Crystal; Symmetry; Case; experiment; Functional; Remark; Calculated electronic band gap [eV]
monoclinic barium indium bismuth antimonide (Ba3In2BiSb3); Cm; -; -; DFT-PBEsol; -; 0.0
TiV3C2P2; P3m1; (11-20) surface, 6.1 Å film; -; DFT-HSE06; -; 0.0
tetragonal Ti-Al-Pb compound Ti5AlPb2(101) surface; I4/mcm; 6.9 Å film; -; WC; -; 0.0
tetragonal Ta-Ru-Cu compound TaRuCu2(100) surface; I4/mmm; 7.3 Å film; -; DFT-HSE06; -; 0.0
rhombohedral Mg-Sc-Pd-Sn compound MgSc2Pd4Sn(11-20) surface; R-3m; 9.1 Å film; -; DFT-r2SCAN; -; 0.0
orthorhombic In-Al compound In5Al(010) surface; Cmmm; 13.2 Å film; -; HSEsol; -; 0.0
Sr2PtSn6; P-3m1; (0001) surface, 12.0 Å film; -; r²SCAN+SOC; -; 0.0
orthorhombic In1 S1 Te1; Cmcm; -; -; HSE12s+SOC; -; 0.0
Nb-Pt compound NbPt; -; (100)-cut slab, about 9 Å thick; -; DFT-HSE06; -; 0.0
monoclinic Cu-In-Ga compound CuInGa3(100) surface; P2_1/m; 11.9 Å film; -; DFT (LDA); -; 0.0
Ag2BiO3; Pc; -; Ag2BiO3 (Pnn2): optical gap = 1.25 eV (roughly, at an unstated temperature, by spectroscopic ellipsometry, on a polycrystal); DFT-r2SCAN; -; 1.0
cubic Cu-Sn-Pb compound Cu4SnPb7; P-43m; -; -; DFT-PBEsol; -; 0.0
SrNi2Si; Pmmn; (100) surface, 6.0 Å film; -; HSE12s; -; 0.0
monoclinic gadolinium phosphide (GdP5); P2_1/m; (001) surface plane, 15.5 Å film; -; DFT-HSE06; doubtful: the cells may differ in a second way, such as a distortion that only some of them made, so their differences needn't come from the stated change; 0.4
K4ZnSb2; R-3m; (10-10) surface, 8.6 Å film; -; HISS+SOC; -; 0.9
ZrAg5; P4/mmm; -; -; r²SCAN+SOC; -; 0.0
monoclinic platinum tin niobium sulfide (PtSnNb2S8); Pm; two-dimensional structure, 1 layer; -; HSEsol; -; 0.0
CaAuBi2; P4/nmm; (100) surface, 11.7 Å film; -; DFT-HSE06; -; 0.0
Zn5Se2Te3; Imm2; (100) surface, 4.2 Å film; -; HSE12+SOC; -; 3.5
monoclinic Pt-Cu-Zn compound PtCu3Zn(100) surface; C2/m; 8.2 Å film; -; vdW-DF-C09; -; 0.0
cubic yttrium indium carbide (Y6In2C); Fm-3m; (111) surface plane, 22.4 Å film; -; optB88-vdW; -; 0.0
monoclinic Cd3 S1 Se1 Te1(010) surface; Cc; 3.8 Å film; -; DFT-HSE06; -; 2.7
rhombohedral F1 Ga1 S1; R3m; two-dimensional structure, 3 layers; -; HISS; -; 0.0
monoclinic Ru-Ni-Al compound RuNi4Al5; C2/m; -; -; TM; -; 0.0
tetragonal lanthanum rhodium germanide (LaRhGe); I4_1md; (110) surface plane, 4.6 Å film; -; DFT-HSE06; -; 0.0
tetragonal yttrium zirconium phosphide (Y2ZrP3); I4/mmm; (100) surface plane, 9.7 Å film; -; HSEsol+SOC; -; 0.0
Fe-Pd-Au compound Fe2Pd8Au; -; (001)-cut slab, about 12 Å thick (on the ordered crystal's own axes); -; HSE12s; -; 0.0
palladium silver antimonide (Pd2AgSb); -; (110)-cut slab, about 9 Å thick (on the ordered crystal's own axes), with Au for the outermost Ag; -; DFT-PBEsol; -; 0.0
monoclinic calcium arsenide (CaAs2); P2_1/m; -; -; DFT-HSE06; -; 0.0
trigonal calcium tin oxide (Ca6Sn2O); P-3m1; (10-11) surface plane, 12.3 Å film; -; HISS; -; 0.0
rubidium zirconium bromide (Rb2ZrBr6); -; (111)-cut slab, about 12 Å thick (on the ordered crystal's own axes), with K for the outermost Rb; -; DFT-r2SCAN; -; 3.2
RbCdIrCl6; P312; (11-20) surface, 6.5 Å film; -; DFT-HSE06; -; 2.4